DFT results

Formula  Space group  Case  Method  Remark  Result  experiment
monoclinic Zn$_2$TeS  Cm  -  r2SCAN meta-GGA  -  lattice thermal conductivity in its best direction at 300 K by the Boltzmann equation in r2SCAN 12.24 W/(m K); rise in the lattice thermal conductivity in r2SCAN at 300 K with one isotope of each element 4.8 %  -
cubic diberyllium carbide  Fm-3m  -  r2SCAN meta-GGA  -  shear modulus 243 GPa; Young's modulus 524 GPa  Young's modulus = 314.4 GPa (CaF2 type)
chalcopyrite ZnSiAs2  I-42d  -  r2SCAN+rVV10, for one domain at 0 K  -  size of the longitudinal piezoelectric coefficient d along c 0.0 pC/N  -
orthorhombic MnIrSi  Pnma  -  r2SCAN meta-GGA  -  gain of a non-collinear order over the lowest collinear one 0.0 meV per magnetic atom; gain of a non-collinear order with the crystal held 2.7 meV per magnetic atom; gain of a non-coplanar order over the lowest flat or collinear one 0.0 meV per magnetic atom; gain of the lowest order found, collinear or not, over the try's own 0.0 meV per magnetic atom; net moment per magnetic atom with spins free to turn 0.00 μB; magnetisation with spins free to turn 0.00 T  -
tetragonal Zr$_2$CuSb$_3$  P-4m2  -  r2SCAN+rVV10  -  formation energy -0.55 eV/atom  -
tetragonal PuRh$_2$Si$_2$  I4/mmm  -  r2SCAN, for the best-conducting or the mean polarisation  above a zero of ε1 at 0.21 eV that is too damped to count  energy of the lowest plasmon for the best-conducting or the mean polarisation 17.33 eV  -
rhombohedral Ti$_3$Al$_2$  R-3m  (01-15) facet  r2SCAN meta-GGA  -  work function 4.42 eV  -
Ge2AsTe3  Immm  -  r2SCAN+rVV10  -  density 6.51 g/cm³; energy above competing phases 109 meV/atom; cohesive energy 3.04 eV/atom; states at Fermi level 0.52 per eV per atom  -
Sc5AsTe5  C2/m  -  r2SCAN meta-GGA  -  density 5.36 g/cm³; energy above competing phases 47 meV/atom; cohesive energy 4.56 eV/atom; states at Fermi level 0.44 per eV per atom  -
rhombohedral HgCdSeS  R3m  -  r2SCAN meta-GGA  -  formation energy -0.49 eV/atom  -
YMo2Fe5Co5  P-1  -  r2SCAN meta-GGA  -  magnetic moment 1.53 μB/atom  -
orthorhombic indium antimony telluride  Immm  -  r2SCAN+rVV10, from the Fermi surface  -  mean plasma frequency 5.82 eV  -
TlBH4  P42/nmc  (210) surface  r2SCAN meta-GGA  -  surface energy 0.11 J/m2  -
mercury pyroantimonate pyrochlore  -  -  r2SCAN+rVV10  -  bulk modulus 183 GPa  -
orthorhombic Sm$_2$Pt$_3$Ga$_5$  Ibam  -  r2SCAN with the coupling to phonons  -  Sommerfeld coefficient γ in r2SCAN 16.51 mJ/(mol K²)  -
tetragonal Ta$_4$GaSi  P4/mcc  (112) facet  r2SCAN meta-GGA  -  surface energy 2.55 J/m2  -
rhombohedral Mg$_2$ScCr$_3$S$_8$  R-3m  -  HSE06 hybrid DFT  -  calculated least direct gap 2.90 eV  -
orthorhombic Ga$_2$AlN$_3$  Cmc2$_1$  -  r2SCAN meta-GGA  -  volume 11.0 Å³/atom  -
BeGeP2  I-42d  temperature: 300, bands: hse06, carriers: holes, doping: 19  strained cells' levels (r2SCAN, without spin-orbit coupling)  -  holes' deformation potential 2.2 eV  -
orthorhombic Sc$_2$Cd$_3$In$_3$  Pmmm  (100) facet  r2SCAN meta-GGA  -  surface energy 1.06 J/m2  -
sphalerite-type cadmium(II) telluride  -  -  r2SCAN+rVV10  -  lattice thermal conductivity along a at 300 K by the Boltzmann equation in r2SCAN 5.52 W/(m K); lattice thermal conductivity along b at 300 K by the Boltzmann equation in r2SCAN 5.52 W/(m K); lattice thermal conductivity along c at 300 K by the Boltzmann equation in r2SCAN 5.52 W/(m K); free path beyond which half of the heat is carried at 300 K by the Boltzmann equation in r2SCAN 159.0 nm; mean lattice thermal conductivity with one isotope of each element at 300 K by the Boltzmann equation in r2SCAN 5.66 W/(m K); share of the heat-carrying phonons' scattering that is by four-phonon collisions at 300 K by the Boltzmann equation in r2SCAN 35.6 %  thermal conductivity = 7.5 W/(m K) (300 K), thermal conductivity = 0.06 W/(cm K) (zincblende)
monoclinic (CH$_8$N$_5$)(C$_4$N$_5$)  P2$_1$  -  r2SCAN, of the electrons alone, at long wavelengths  -  birefringence 0.276; refractive index 1.592  -
tetragonal Tc$_3$P  I-42m  -  r2SCAN meta-GGA  -  density 9.95 g/cm³; energy above competing phases -25 meV/atom; cohesive energy 5.92 eV/atom; states at Fermi level 0.64 per eV per atom  -
trigonal Zr$_2$N  P-31m  -  r2SCAN meta-GGA  -  shear modulus 85 GPa; Young's modulus 220 GPa  -
tetragonal Fe$_5$GeB$_2$  I4/mcm  -  r2SCAN meta-GGA  -  shear modulus 114 GPa; Young's modulus 287 GPa  -
tetragonal Mg$_2$SeS  P-4m2  -  r2SCAN meta-GGA  -  lattice thermal conductivity in its best direction at 300 K by the Boltzmann equation in r2SCAN 22.05 W/(m K)  -
monoclinic Ag$_2$In$_2$TeS$_3$  C2  -  HSE06 hybrid DFT  -  calculated band gap 1.32 eV  -
chalcopyrite cadmium tin diarsenide  -  temperature: 300  Boltzmann equation in the hybrid HSE06  k-mesh untested  mean lattice thermal conductivity at 300 K by the Boltzmann equation in HSE06 9.41 W/(m K); lattice thermal conductivity in its worst direction at 300 K by the Boltzmann equation in HSE06 9.38 W/(m K); ratio of the best direction's lattice thermal conductivity to the worst's at 300 K by the Boltzmann equation in HSE06 1.01  thermal conductivity = 4 W/(m K) (chalcopyrite, 300 K)
thorite (thorium(IV) silicate)  -  (310) facet  r2SCAN+rVV10  -  surface energy 1.31 J/m2  -
BaSr2Ti2O7  I4/mmm  (101) surface  r2SCAN meta-GGA  -  surface energy 1.05 J/m2  -
corundum-type In2O3  R-3c  -  r2SCAN+U  -  magnetic moment 0.00 μB/atom  -
Gd2Mo3O12  C2/c  -  r2SCAN+U  -  free path beyond which half of the heat is carried at 300 K by the Boltzmann equation in r2SCAN+U 4.3 nm; share of the heat-carrying phonons' scattering that is by four-phonon collisions at 300 K by the Boltzmann equation in r2SCAN+U 19.0 %; rise in the lattice thermal conductivity in r2SCAN+U at 300 K with one isotope of each element 0.4 %  -